First-principles data

## InGa2P2As in I-4m2, at 0.5 GPa
r2SCAN results
remark: without LO-TO splitting
highest Γ-point phonon frequency: 358 cm-1

## KBiSSe in R3m
PBEsol results
remark: without LO-TO splitting
highest Γ-point phonon frequency: 224 cm-1

## AgIn4 intermetallic in C2/m
HSE06 results
remark: without LO-TO splitting
highest Γ-point phonon frequency: 120 cm-1

## Hf2PtS6 in P-3m1, +2% uniaxial strain along [11-20], other dimensions held
HSE06+D3 results
remark: without LO-TO splitting
highest Γ-point phonon frequency: 349 cm-1

## CuAgZnGeS4 in I-4, +2.25% shear strain between [110] and [001]
HSE06 results
remark: without LO-TO splitting
highest Γ-point phonon frequency: 381 cm-1

## CsLiSO4 in F-43m
SevenNet-0 (machine-learned potential) results
remark: without LO-TO splitting
highest Γ-point phonon frequency: 1051 cm-1

## AgCuHgSiSe4 in I-4
PBEsol results
remark: without LO-TO splitting
highest Γ-point phonon frequency: 391 cm-1

## cesium scandium sulfide (CsScS2) in P63/mmc
PBEsol results
remark: without LO-TO splitting
highest Γ-point phonon frequency: 356 cm-1

## TaMoSi4C6 in P3m1
PBEsol results
remark: without LO-TO splitting
highest Γ-point phonon frequency: 799 cm-1

## ZrTiGe2O8 in Immm
PET-OMAD-S (machine-learned potential) results
remark: without LO-TO splitting
highest Γ-point phonon frequency: 798 cm-1

## gold arsenide (AuAs) in P4/nmm
rVV10 results
remark: without LO-TO splitting
highest Γ-point phonon frequency: 151 cm-1

## Pt6SnPb5 intermetallic in R32, -2.25% biaxial strain in the (0001) plane, other dimensions held
PET-MAD-S 1.6 (machine-learned potential) results
remark: without LO-TO splitting
highest Γ-point phonon frequency: 176 cm-1

## V3Mo intermetallic in P4/mmm
HSE06 results
remark: without LO-TO splitting
highest Γ-point phonon frequency: 298 cm-1

## calcium vanadium oxide (CaV2O6) in C2/m
PBEsol results
remark: without LO-TO splitting
highest Γ-point phonon frequency: 995 cm-1
experiment: highest zone-centre phonon = 958 cm⁻¹ (powder, Raman spectroscopy)

## rubidium calcium gold sulfide (RbCaAuS2) in Cmme
HSE06 results
remark: without LO-TO splitting
highest Γ-point phonon frequency: 348 cm-1

## Na2ZnSiSe4 in I-4
PET-OMAD-S (machine-learned potential) results
remark: without LO-TO splitting
highest Γ-point phonon frequency: 414 cm-1

## beta-GaS in P63/mmc, +3% uniaxial strain along [11-20]
r2SCAN+D3(BJ) results
remark: without LO-TO splitting
highest Γ-point phonon frequency: 360 cm-1
experiment: unstrained GaS (β, P63/mmc): highest zone-centre phonon = 359.9 cm⁻¹ (298 K, A1g mode, Raman)

## L12 NbRu3 in Pm-3m, +2% uniaxial strain along [001], other dimensions held
PET-OMAD-S (machine-learned potential) results
remark: without LO-TO splitting
highest Γ-point phonon frequency: 204 cm-1

## silver bismuth sulfide (AgBi3S6) in P-1, -1.6% uniaxial strain along [010]
PBEsol results
remark: without LO-TO splitting
highest Γ-point phonon frequency: 341 cm-1

## hafnium tantalum nickel silicide (HfTaNiSi3) in Amm2
HSE06 results
remark: without LO-TO splitting
highest Γ-point phonon frequency: 396 cm-1

## MgYCu2Ga2 intermetallic in P-3m1
PBEsol results
remark: without LO-TO splitting
highest Γ-point phonon frequency: 257 cm-1

## magnesium cadmium sulfide (Mg2Cd3S5) in R-3m, +2% biaxial strain in the (10-10) plane, other dimensions held
r2SCAN results
remark: without LO-TO splitting
highest Γ-point phonon frequency: 351 cm-1

## Ti2ZnIn intermetallic in P4/mmm
HSE06 results
remark: without LO-TO splitting
highest Γ-point phonon frequency: 279 cm-1

## MoNi2Al in P4/mmm, +3% shear strain between [110] and [001]
PBEsol results
remark: without LO-TO splitting
highest Γ-point phonon frequency: 340 cm-1

## AuAlSiSe4 in I-4
PET-OMat-S (machine-learned potential) results
remark: without LO-TO splitting
highest Γ-point phonon frequency: 400 cm-1

## Li2PbGeS3Se in Cm, +2% biaxial strain in the (010) plane
r2SCAN results
remark: without LO-TO splitting
highest Γ-point phonon frequency: 385 cm-1

## magnesium indium tin arsenide (MgIn2SnAs4) in I-42m, at 0.5 GPa
PBE0+SOC results
remark: without LO-TO splitting
highest Γ-point phonon frequency: 294 cm-1

## AuInSn in P42/mmc
HSE06 results
remark: without LO-TO splitting
highest Γ-point phonon frequency: 144 cm-1

## calcium zinc phosphide (CaZnP) in C2/m, +1% uniaxial strain along [010]
HSE06 results
remark: without LO-TO splitting
highest Γ-point phonon frequency: 285 cm-1

## ZrRu2Sn in Fm-3m, -0.5% biaxial strain in the (001) plane
r2SCAN results
remark: without LO-TO splitting
highest Γ-point phonon frequency: 218 cm-1

## cadmium mercury zinc sulfide (CdHgZn2S4) in Cm, -0.75% uniaxial strain along [010]
PBEsol results
remark: without LO-TO splitting
highest Γ-point phonon frequency: 318 cm-1

## strontium gallium oxide (SrGa4O7) in C2/c, -0.8% uniaxial strain along [001]
HSE06 results
remark: without LO-TO splitting
highest Γ-point phonon frequency: 834 cm-1